Computed values

InAl$_2$Sb$_3$ in Cc by hybrid DFT (HSE06) => theoretical minimum vertical gap between the valence and conduction bands 1.62 eV, theoretical band-gap energy (incl. SOC) 1.39 eV
germania in I$\bar{4}$2d by hybrid DFT (HSE06) => theoretical minimum vertical gap between the valence and conduction bands 4.79 eV, ρ$_{calc}$ 4.43 g cm⁻³, decomposition energy ΔE$_d$ (compound minus competing phases) 137 meV atom⁻¹ [lab value: GeO2 (rutile, P42/mnm): band gap 4.68 eV (10 K, optical absorption); GeO2 (α, tetragonal, P42/mnm): density 6.239 g/cm³ (293 K)]
Rb$_2$Si$_4$O$_9$ in P6$_3$/m by hybrid DFT (HSE06) => theoretical minimum vertical gap between the valence and conduction bands 7.03 eV
Sr2SbO2(PO4) in Cmc21 by hybrid DFT (HSE06) => theoretical minimum vertical gap between the valence and conduction bands 3.95 eV, theoretical band-gap energy (incl. SOC) 3.92 eV
Ga3AsS3 in Cm by hybrid DFT (HSE06) => theoretical minimum vertical gap between the valence and conduction bands 2.27 eV, theoretical band-gap energy (incl. SOC) 2.08 eV
CsTlGa$_2$S$_4$ in C2/c by hybrid DFT (HSE06) => theoretical minimum vertical gap between the valence and conduction bands 3.33 eV, theoretical band-gap energy (incl. SOC) 3.15 eV
LaCuTeS in P2$_1$/c by hybrid DFT (HSE06) => theoretical minimum vertical gap between the valence and conduction bands 1.05 eV, theoretical band-gap energy (incl. SOC) 0.84 eV
AgAl5Se4S4 in F-43m by hybrid DFT (HSE06) => theoretical minimum vertical gap between the valence and conduction bands 1.08 eV, theoretical band-gap energy (incl. SOC) 0.98 eV, ρ$_{calc}$ 4.05 g cm⁻³, decomposition energy ΔE$_d$ (compound minus competing phases) 122 meV atom⁻¹